Simulation summary

Q: What does DFT-LDA give for cubic ReO₃?
A: The volume is 13 Å³/atom.
In experiments on ReO3 (Pm-3m), the volume is 13.02 Å³/atom (diffraction).

Q: What does DFT-LDA give for B2CoNi (space group P4/mmm)?
A: The density of states within about 0.2 eV of the Fermi level is 0.514 states/eV per atom, the mean Fermi velocity is 3.758 10⁵ m/s, the spin polarisation near the Fermi level is 12.09 % and the largest spin moment on one atom is 0.502 μB.

Task: estimate the GGA-PBE result for monoclinic Pb₂P₂O₇ (space group P2₁/c, monoclinic) (+4.5% biaxial strain in the (001) plane, other dimensions held).
Answer: hole mass (harmonic mean over directions) 1.552 m_e, energy relative to the unstrained cell 9.561 meV/atom and mean in-plane stress, positive in tension 1.685 GPa

Q: What does GFN1-xTB (tight binding) give for trigonal In₆As₃SbP₂ (space group P31m, trigonal) (-1% uniaxial strain along [0001])?
A: The volume is 28 Å³/atom.

Task: estimate the GGA-PBEsol result for tetragonal YScGa₂N₄ (space group P4/mmm, tetragonal) (on the lattice of YScAl2N4).
Answer: mean distance to the nearest neighbour 2.150 Å and mean distance from the Ga site to its 6 nearest neighbours 2.222 Å

Q: What does r²SCAN give for tetragonal KN₃ (space group P4/mmm, tetragonal)?
A: The hole mass (harmonic mean over directions) is 1.961 m_e.

Task: estimate the GGA-PBEsol result for tetragonal Fe₄Co (space group I4/mmm, tetragonal).
Answer: lattice constant a 2.798 Å, lattice constant c 14.07 Å, density 8.513 g/cm³ and mean distance to the nearest neighbour 2.421 Å

Q: What does SevenNet-l3i5 (machine-learned potential) give for orthorhombic PtAgCuIn (space group Pmmm, orthorhombic)?
A: The shear modulus (Hill average) is 27.14 GPa, the Young's modulus (Hill average) is 75.95 GPa, the Poisson's ratio (Hill average) is 0.400, the longitudinal speed of sound in a polycrystal is 3.668 km/s, the transverse speed of sound in a polycrystal is 1.500 km/s and the elastic Debye temperature is 198.3 K.

Q: What does DFT-LDA give for Ge2STe (space group Pm)?
A: The volume is 23 Å³/atom.

Q: What does rev-vdW-DF2 give for trigonal CdGe₂I₆ (space group P3̄m1, trigonal)?
A: The lattice constant a is 4.244 Å, the lattice constant c is 20.72 Å, the density is 5.236 g/cm³, the mean distance to the nearest neighbour is 3.016 Å, the shortest distance from Cd to its first shell of neighbours is 3.008 Å and the longest distance from Cd to its first shell of neighbours is 3.008 Å.

Q: What does revPBE+D3(BJ) give for rhombohedral MgSnN₂ (space group R3m, rhombohedral)?
A: The lowest optical phonon at the zone centre (negative if imaginary) is 117.2 cm⁻¹.

Task: estimate the DFT-LDA result for ε-FeSi-type NiSi.
Answer: density of states within about 0.2 eV of the Fermi level 0.326 states/eV per atom